crystal	symmetry	system	theory	remark	result	experiment
AsSbSe3	-	sheet	rev-vdW-DF2	doubtful	electron affinity χ 4.83 eV	-
strontium titanium trioxide	Amm2, #38	+1.5% [001] uniaxial strain	PBEsol	-	E_strain 1.768 meV/atom; σ (uniaxial, tension positive) 3.118 GPa	-
hafnium(IV) silicate	F-43m, #216	-1.5% equibiaxial strain in (001)	GLLB-SC	-	computed minimum direct energy gap 9.467 eV	-
AlScYLaO6	I-4, #82	-	PBEsol	-	crystal density 5.737 g/cm^3; average nearest-neighbour interatomic distance 2.006 Å; a-axis lattice constant 5.434 Å; c-axis lattice parameter 7.759 Å; average distance from the Y site to its 8 nearest neighbors 2.516 Å	-
Cd2ZnS3	P3m1	on the lattice of Cd2ZnSe3	PBE0@PBE	-	computed minimum direct energy gap 2.440 eV	-
lead tin titanium oxide Pb2SnTiO6	P4/mmm, #123	under 9 GPa pressure	PBEsol	-	volume strain εV -4.516 %	-
m-zirconium(IV) oxide	-	under uniaxial strain of +2% in the [010] direction, other dimensions fixed	HSE06@PBE	-	computed minimum direct energy gap 5.615 eV	unstrained ZrO2 (monoclinic, P21/c): smallest direct gap = 5.3 eV (electron energy loss spectroscopy)
AuAg4 intermetallic	Ccce, #68	-	r²SCAN	-	atomic volume 19.4 Å³ per atom	-
Mg2CdZnS4	Pm	+1.5% biaxial strain in the (010) plane	PBEsol	-	atomic volume 22.6 Å³ per atom	-
tungsten hafnium silicide WHf3Si4	Pmm2, #25	in the unit cell of WTi3Si4	PBE	-	average nearest-neighbour interatomic distance 2.602 Å; average distance from the Hf site to its 12 nearest neighbors 2.789 Å	-
Ga4P2AsSb	R3m, #160	-	GFN1-xTB (tight binding)	without LO-TO splitting	ω_max(Γ) 330 cm^-1	-
ruthenium cobalt nickel silicide RuCo2NiSi8	Pmmm, #47	-	PBE	doubtful: it includes the strain energy of another functional's geometry	formation energy -0.33 eV/atom	-
Bi2Y2NCl	P3m1, #156	-	PBE+D3(BJ)	-	atomic volume 24.1 Å³ per atom	-
sodium tetrachloroindate	R-3m, #166	under 3 GPa pressure	PBEsol	-	volume strain εV -7.335 %	-
MoWSe2Te2	P-6m2, #187	-	PBE+D3(BJ)	-	reciprocal of the direction-averaged inverse hole effective mass 0.589 m_e; isotropic shear modulus μ (Hill approximation) 43.21 GPa; E_VRH 102.2 GPa; elastic constant C11 167.3 GPa; elastic constant C12 31.74 GPa	-
indium cobalt fluoride In2CoF4	I4/mmm, #139	-	r²SCAN+rVV10	doubtful: it includes the strain energy of another functional's geometry	formation energy -1.90 eV/atom	-
titanium tantalum vanadium carbide TiTa2V5C4	P3m1, #156	-3% equibiaxial strain in (0001)	PBE	-	density of states within about 0.4 eV of the Fermi energy 0.585 states/eV per atom; E_strain 35.23 meV/atom; mean biaxial stress (tension positive) -16.68 GPa	-
indium gallium aluminum phosphide InGaAl8P10	Cm, #8	-	PBE	-	reciprocal of the direction-averaged inverse hole effective mass 0.479 m_e	-
cadmium tin selenide CdSn5Se6	Cmm2, #35	-	rVV10	-	formation energy -0.33 eV/atom	-
GeSiO4	P2_1/c, #14	+1.5% [001] uniaxial strain	PET-MAD-S 1.6+D3(BJ) (machine-learned potential)	-	E_strain 2.095 meV/atom; σ (uniaxial, tension positive) 5.258 GPa	-
Ag5CdSn2 intermetallic	Pmm2, #25	under uniaxial strain of +2% in the [100] direction, other dimensions fixed	PBEsol	-	average nearest-neighbour interatomic distance 2.941 Å; minimum first-shell distance around Cd 2.917 Å; largest Cd–ligand distance in the first coordination shell 3.146 Å	-
ThCu2Si2	P4/nmm	-	r²SCAN	-	crystal density 8.323 g/cm^3; average nearest-neighbour interatomic distance 2.543 Å; a-axis lattice constant 4.128 Å; c-axis lattice parameter 9.727 Å; mean distance between the Si site and its first-shell neighbors 2.405 Å	-
strontium barium zirconium oxide SrBaZr2O6	Pmm2, #25	-	PBEsol	doubtful	reciprocal of the direction-averaged inverse hole effective mass 1.315 m_e	-
PtCo2Si3	P4/mmm	-	PBEsol	-	bulk modulus K 222 GPa	-